KTmO2 (space group R-3m)
functional: DFT-HSE06
remark: 4f levels left out
calculated minimum direct band gap: 5.66 eV

NaAl(CN2)2 (space group Pbcn)
functional: B3LYP
calculated minimum direct band gap: 5.33 eV
theoretical density: 2.42 g/cc
energy relative to competing phases: 27 meV/atom

2H-LiNbSe2
functional: DFT-HSE06
calculated minimum direct band gap: 1.66 eV
calculated fundamental gap including spin–orbit effects: 1.00 eV

Li2CuIn2AlTe6 (space group I-42d)
functional: DFT-HSE06
calculated minimum direct band gap: 2.04 eV

K11Bi5O12 (space group Cm)
functional: DFT-HSE06
calculated minimum direct band gap: 1.35 eV

LaZnSiH (space group P3m1)
functional: DFT-HSE06
calculated minimum direct band gap: 1.25 eV
theoretical density: 5.69 g/cc
energy relative to competing phases: -56 meV/atom

β-cristobalite-like carbon dioxide
functional: DFT-HSE06
calculated minimum direct band gap: 10.42 eV
theoretical density: 3.23 g/cc
energy relative to competing phases: 401 meV/atom
experiment: CO2 (dry ice, Pa-3): density = 1560 kg/m³

Rb3ReO5 (space group P21/c)
functional: r2SCAN0
calculated minimum direct band gap: 5.26 eV
theoretical density: 4.67 g/cc

Na2MgMnF6 (space group P21/c)
functional: r2SCAN+U
calculated minimum direct band gap: 4.15 eV

PbBi2Te2Se2 (space group R-3m)
functional: HSE06+D3
calculated minimum direct band gap: 0.47 eV
theoretical density: 8.24 g/cc
energy relative to competing phases: 0 meV/atom

NaCl-type silver iodide
functional: DFT-HSE06
calculated minimum direct band gap: 3.54 eV
experiment: AgI (wurtzite, P63mc): band gap = 2.8 eV (300 K)

Cs4TlInSb4 (space group Pnma)
functional: DFT-HSE06
calculated minimum direct band gap: 1.28 eV

InGe2P (space group Pmn21)
functional: r2SCAN+rVV10
calculated minimum direct band gap: 0.63 eV

SnGe2O6 (space group P-31m)
functional: DFT-r2SCAN
calculated minimum direct band gap: 2.38 eV

NdTiNbO6 (space group Pna21)
functional: r2SCANh
remark: 4f levels left out
calculated minimum direct band gap: 4.36 eV

HgGaAlSiAs4 (space group I-4)
functional: DFT-HSE06
calculated minimum direct band gap: 1.51 eV
calculated fundamental gap including spin–orbit effects: 1.41 eV

PbCdSiS4 (space group Fdd2)
functional: DFT-HSE06
calculated minimum direct band gap: 3.41 eV

Na6Mg3As4S12 (space group F-43c), no spin
functional: DFT-HSE06
calculated minimum direct band gap: 2.45 eV
theoretical density: 1.94 g/cc

LiSbO2 (space group C2/c)
functional: DFT-r2SCAN
calculated minimum direct band gap: 2.90 eV

PbTiWO6 (space group P21/c)
functional: DFT-HSE06
calculated minimum direct band gap: 3.56 eV

Ti2OBr6 (space group Pa-3)
functional: DFT-HSE06
calculated minimum direct band gap: 4.02 eV
theoretical density: 2.10 g/cc
energy relative to competing phases: 4 meV/atom

YAB (YAB) (space group R32)
functional: r2SCAN+rVV10
calculated minimum direct band gap: 6.14 eV
experiment: optical gap = 7.5 eV (ultraviolet transmission cutoff)

Rb2In6As4Se (space group Fmm2)
functional: DFT-HSE06
calculated minimum direct band gap: 1.20 eV

Li3La3Te2O12 (space group Ia-3d)
functional: DFT-HSE06
calculated minimum direct band gap: 5.11 eV
calculated fundamental gap including spin–orbit effects: 5.12 eV
theoretical density: 5.70 g/cc
energy relative to competing phases: -32 meV/atom